Computed values

* Fe4CoNi2 [Fmm2]: r2SCAN density of states within about 0.2 eV of the Fermi level 0.653 states/eV per atom, spin polarisation near the Fermi level -58.56 %, largest spin moment on one atom 2.913 μB
* rhombohedral YSc$_2$In$_2$N$_5$ [R3m, #160], [0001] axis strained uniaxially by +0.75%: r2SCAN lattice constant a 3.305 Å, lattice constant c 40.04 Å, density 6.291 g/cm³, mean distance to the nearest neighbour 2.308 Å, shortest distance from Sc to its first shell of neighbours 2.271 Å, longest distance from Sc to its first shell of neighbours 2.316 Å
* monoclinic Nb$_4$CoPt$_3$Al$_4$ [Pm, #6]: r2SCAN density 10.06 g/cm³, mean distance to the nearest neighbour 2.513 Å, lattice constant a 6.586 Å, lattice constant b 3.768 Å, lattice constant c 7.475 Å, β of the conventional cell 90.63 °
* monoclinic MnNi$_2$Co$_3$ [C2/m, #12]: HSE06 net magnetic moment 1.80 μB per atom
* orthorhombic MnCoNi$_2$ [Pmmm, #47]: PBEsol net magnetic moment 0.00 μB per atom
* Mg2Pb2SbPAs2 [P1, No. 1]: r2SCANh theoretical band gap 0.56 eV
* RuIr8 [I4/mmm]: MACE-MPA-0 (machine-learned potential) bulk modulus 434 GPa
* tetragonal Ag$_3$PS$_4$ (silver orthothiophosphate) [I$\bar{4}$2m, #121]: HSE06 theoretical smallest direct gap 2.561 eV [lab value: Ag3PS4 (Pmn21): band gap 2.43 eV (powder, diffuse reflectance)]
* rhombohedral MnO (manganous oxide) [R$\bar{3}$m, #166], (0001) in-plane biaxial strain of -3.6%, no out-of-plane cell relaxation: r2SCAN highest zone-centre vibration of the computed cell 524.2 cm⁻¹, largest spin moment on one atom 4.405 μB, energy relative to the unstrained cell 38.18 meV/atom, mean in-plane stress, positive in tension -17.33 GPa [lab value: unstrained MnO (NaCl type, rhombohedrally distorted, R-3m): ordered moment 4.7 μB (for Mn)]
* BaNiSn3 [I4mm]: PBEsol formation energy -0.55 eV per atom
* NiO [Fm-3m], +1.6% biaxial strain in the (001) plane: PBEsol (remark: not the ground state; doubtful; without LO-TO splitting) highest zone-center phonon frequency 379 cm⁻¹ [lab value: NiO (Fm-3m): highest zone-centre phonon 399 cm⁻¹ (at room temperature, by infrared reflectivity, on a single crystal)]
* cubic HfNiAgAl [F$\bar{4}$3m, #216]: PBEsol theoretical band gap 0.00 eV
* hexagonal Ti$_4$AlC$_2$O [P$\bar{6}$m2, #187], in the Ti$_4$GaC$_2$O lattice: MACE-MPA-0 (machine-learned potential) shear modulus (Hill average) 89.11 GPa, Young's modulus (Hill average) 224.0 GPa, elastic constant C11 293.9 GPa, elastic constant C12 90.41 GPa, elastic constant C13 80.47 GPa, elastic constant C33 292.1 GPa
* tetragonal LiCd$_2$GaS$_4$ [I$\bar{4}$, #82]: PBEsol mean electron effective mass 0.20 electron masses
* Sr4Ag6AlGa [Fmm2]: HSE06 theoretical band gap 0.00 eV
* trigonal PbInAlF$_6$ [P312, #149]: r2SCAN (remark: doubtful) mean electron effective mass 1.71 electron masses
* elpasolite Cs$_2$KInF$_6$ [Fm$\bar{3}$m, #225]: r2SCAN volume 19.9 Å³ per atom
* Fe4B3 [C2/c]: PBEsol density of states within about 0.4 eV of the Fermi level 0.684 states/eV per atom, spin polarisation near the Fermi level -31.00 %, largest spin moment on one atom 1.712 μB
* monoclinic Cs$_2$H$_2$Te [C2/c, #15]: HSE06 volume 36.0 Å³ per atom
* monoclinic Zn$_2$Si$_2$Bi$_3$Sb [C2, #5]: PBEsol density 6.614 g/cm³, mean distance to the nearest neighbour 2.639 Å, lattice constant a 13.67 Å, lattice constant b 6.221 Å, lattice constant c 6.177 Å, β of the conventional cell 116.5 °
* monoclinic C$_6$H$_3$F$_3$ [C2/c, #15]: HSE12 theoretical smallest direct gap 6.034 eV, hole mass (harmonic mean over directions) 4.633 m_e
* orthorhombic Hf$_3$InO [Cmcm, #63]: r2SCAN density 12.57 g/cm³, mean distance to the nearest neighbour 2.385 Å, lattice constant a 3.263 Å, lattice constant b 11.49 Å, lattice constant c 9.386 Å, mean distance from the Hf site to its 2 nearest neighbours 2.260 Å
* orthorhombic Ba$_2$HfOS$_3$ [Immm, #71], biaxial ε$_∥$ = -0.5%, (001) plane: PBEsol volume 23.4 Å³ per atom
* tetragonal BaSr$_2$MgSb$_2$O [I4mm, #107]: HSE06 theoretical band gap 1.40 eV
* Ag5PO4F2 [Amm2], +3% uniaxial strain along [100]: PBEsol energy relative to the unstrained cell 2.137 meV/atom, uniaxial stress, positive in tension 1.588 GPa
* tetragonal NpAsS [P4/nmm, #129], biaxial ε$_∥$ = +1.5%, (001) plane: PBEsol density of states within about 0.2 eV of the Fermi level 1.829 states/eV per atom, spin polarisation near the Fermi level 85.98 %, largest spin moment on one atom 3.558 μB, energy relative to the unstrained cell 7.249 meV/atom, mean in-plane stress, positive in tension 3.921 GPa
* cubic SrGeCl$_6$ [Fm$\bar{3}$m, #225]: SCAN formation energy -1.47 eV per atom
* La8W2Te4SeS [C2/m]: optB88-vdW (remark: doubtful: it includes the strain energy of another functional's geometry) formation energy -0.99 eV per atom
* Co4PdFe [Cm]: PBEsol formation energy 0.07 eV per atom
* cubic MoCu [Pm$\bar{3}$m, #221]: PET-OMAD-S (machine-learned potential) volume 13.4 Å³ per atom
* monoclinic ordered In$_{0.8}$Al$_{0.2}$P$_{0.6}$Sb$_{0.2}$As$_{0.2}$ [Cm, #8], ordering with P1 symmetry, 67% of pairs unlike: PBEsol volume 26.5 Å³ per atom
* NaAlSiS4 [I-4]: DSH theoretical smallest direct gap 6.068 eV